Computed values

We ran r2SCAN on PaThC$_2$ [R$\bar{3}$m] and found that its total magnetic moment per atom is 0.0 μB per atom.
When LiBe$_2$BO$_3$F$_2$ [Ccc2] is calculated with r2SCAN, the total magnetic moment per atom is 0.0 μB per atom.
We ran r2SCAN on LuK$_3$Si$_2$O$_7$ [P6$_3$/mmc] and found that its total magnetic moment per atom is 0.0 μB per atom.
We ran r2SCAN+rVV10 on K$_2$SbAsSe$_4$ [C2] and found that its total magnetic moment per atom is 0.0 μB per atom.
When orthorhombic Sr2LaNi intermetallic [Cmcm] is calculated with r2SCAN, the total magnetic moment per atom is 0.0 μB per atom.
We ran HSE06 on rock-salt CdS [Fm-3m] and found that its total magnetic moment per atom is 0.0 μB per atom.
When SnI$_2$Cl$_6$ [P$\bar{1}$] is calculated with r2SCAN+rVV10, the total magnetic moment per atom is 0.0 μB per atom.
We ran r2SCAN on IrMg$_2$H$_3$ [P4/mmm] and found that its total magnetic moment per atom is 0.0 μB per atom.
We ran PBEsol on Y3Tc2Ge3 [Cmcm] and found that its total magnetic moment per atom is 0.0 μB per atom.
We ran r2SCAN on Bi$_2$Ag$_2$Ba [Cmmm] and found that its total magnetic moment per atom is 0.0 μB per atom.
When Pd$_2$MgCa$_2$ [C2/m] is calculated with r2SCAN, the total magnetic moment per atom is 0.0 μB per atom.
When ReMgN$_3$ [Cc] is calculated with r2SCAN, the total magnetic moment per atom is 0.0 μB per atom.
When chromic iodide [P6$_3$/mcm] is calculated with r2SCAN+rVV10, the total magnetic moment per atom is 0.0 μB per atom. Measurements on CrI3 (R-3) find a saturation moment per atom of 0.75 μB (SQUID magnetometry).
We ran r2SCAN on Y$_3$S$_4$ [Pm$\bar{3}$m] and found that its total magnetic moment per atom is 0.0 μB per atom.
When TlLi$_3$Cl$_6$ [P$\bar{3}$1c] is calculated with r2SCAN+rVV10, the total magnetic moment per atom is 0.0 μB per atom.
When cubic boron monophosphide is calculated with r2SCAN, the total magnetic moment per atom is 0.0 μB per atom.
When Li2GeSi [P4/mmm] is calculated with PBE, the total magnetic moment per atom is 0.0 μB per atom.
We ran r2SCAN on Mo$_2$FeS$_4$ [C2/c] and found that its total magnetic moment per atom is 0.0 μB per atom.
When Li2HfN2 [P-3m1] is calculated with HSE06, the total magnetic moment per atom is 0.0 μB per atom.
We ran r2SCAN+rVV10 on Sr$_4$GeS$_5$ [P2$_1$/m] and found that its total magnetic moment per atom is 0.0 μB per atom.
When AuFeBa$_2$O$_5$ [Pmmm] is calculated with r2SCAN, the total magnetic moment per atom is 0.5 μB per atom.
We ran r2SCAN on lanthanum oxide fluoride [P$\bar{4}$3m] and found that its total magnetic moment per atom is 0.0 μB per atom.
When CrTlS$_2$ [R$\bar{3}$m] is calculated with r2SCAN (remark: the magnetic order is undecided), the total magnetic moment per atom is 0.8 μB per atom. In experiments on CrTlS2 (phase not stated), the saturation moment per atom is 0.497 μB (powder, 3 K).
When Ba2Ga2Se [R-3m] is calculated with r2SCAN+rVV10, the total magnetic moment per atom is 0.0 μB per atom.